Computed values

β-Si3N4 in P63/m | PBE | formation enthalpy -1.10 eV atom⁻¹ [experiment: formation enthalpy -828 kJ/mol (powder, 298.15 K, fluorine combustion calorimetry)]
Bi3Se4 in No. 166 | PBE+D3(BJ) | formation enthalpy -0.33 eV atom⁻¹ [experiment: formation enthalpy -204.5 kJ/mol (powder, 298 K, EMF of concentration cells)]
Zn4Sn2SiGeN8 in No. 1 | PBE+D3(BJ) | formation enthalpy -0.29 eV atom⁻¹
CuSb4AlTe8 in No. 12, free-standing 2D crystal, 1 layer | LDA (remark: doubtful: it includes the strain energy of another functional's geometry) | formation enthalpy -0.06 eV atom⁻¹
Mn2VPO7 in No. 8 | WC (remark: doubtful: it includes the strain energy of another functional's geometry) | formation enthalpy -2.22 eV atom⁻¹
LiSbSe2 in P4/nmm, sheet, 1 layer | PBE+D3(BJ) | formation enthalpy -0.55 eV atom⁻¹
IrPt3Ge2Si2 in No. 6 | r2SCAN (remark: doubtful: it includes the strain energy of another functional's geometry) | formation enthalpy -0.60 eV atom⁻¹
MgZnO2 in No. 156 | PBEsol+D3(BJ) | formation enthalpy -2.16 eV atom⁻¹
Eu4Cl5F3 in No. 215 | SevenNet-l3i5 (machine-learned potential) | formation enthalpy -2.83 eV atom⁻¹
WC-type TaC | PBEsol | formation enthalpy -0.25 eV atom⁻¹ [experiment: TaC (phase not stated): formation enthalpy -144.1 kJ/mol, or -0.7467 eV/atom (single crystal, 298.15 K, extrapolated to x = 1 from TaC_x data, oxygen bomb calorimetry)]
BiSbSeTe2 in R3m | SevenNet-0+D3(BJ) (machine-learned potential) | formation enthalpy -0.23 eV atom⁻¹
V2TaNbO8 in No. 21 | PBEsol | formation enthalpy -2.58 eV atom⁻¹
W3Mo2 in C2/m | PET-OMAD-S (machine-learned potential) | formation enthalpy -0.01 eV atom⁻¹
LuAlO3 in No. 74 | PBEsol | formation enthalpy -3.37 eV atom⁻¹
Mg2Ir5CoB2 in No. 127 | PET-OMat-S (machine-learned potential) | formation enthalpy -0.37 eV atom⁻¹
MgZn2Te3 in Imm2 | PET-OMAD-S (machine-learned potential) | formation enthalpy -0.53 eV atom⁻¹